Computed values

1. MoCo4Ta5 (space group No. 123): HISS volume 14.4 Å³ per atom
2. CdHgMgS3 (space group No. 156): r2SCAN volume 24.7 Å³ per atom
3. Ni2Ru2CoRh (space group No. 8), at 4 GPa: HSE06 (remark: doubtful) volume 12.5 Å³ per atom
4. ScBi2S4Cl (space group No. 12), at 1.5 GPa: HSE06 volume 22.6 Å³ per atom
5. BiZnNO (space group No. 129), at 12 GPa: SevenNet-l3i5 (machine-learned potential) volume 12.9 Å³ per atom
6. Cu5NiMn4 (space group No. 156): r2SCAN (remark: not the ground state; doubtful) volume 12.8 Å³ per atom
7. Ni2NpGe2 (space group No. 139): PBEsol (remark: not the ground state; doubtful) volume 15.6 Å³ per atom
8. LiMg7 (space group No. 187): LAK volume 21.9 Å³ per atom
9. Ag2Al (space group Pmmn): EAM (force field) volume 16.8 Å³ per atom
10. Zn4HgS2Te3 (space group No. 160): Stillinger-Weber (force field) volume 25.7 Å³ per atom
11. BiSnCaBaO6 (space group No. 216), at 6 GPa: TPSS volume 14.6 Å³ per atom
12. Ge7Si2C (space group No. 160), at 6 GPa: PBEsol volume 18.6 Å³ per atom
13. Nb2TiN3 (space group Immm), +1.5% biaxial strain in the (100) plane: r²SCAN+D3(BJ) volume 10.4 Å³ per atom
14. ScOI (space group No. 12), -3% equibiaxial strain in (100): HSE06+D3 volume 21.7 Å³ per atom
15. CsCl-type PdMn, -2.4% equibiaxial strain in (001): PBEsol (remark: not the ground state) volume 14.5 Å³ per atom [experiment: unstrained PdMn (Pm-3m): volume = 15.63 Å³/atom (diffraction)]
16. SnSr6SiO2 (space group No. 123): r2SCAN volume 26.5 Å³ per atom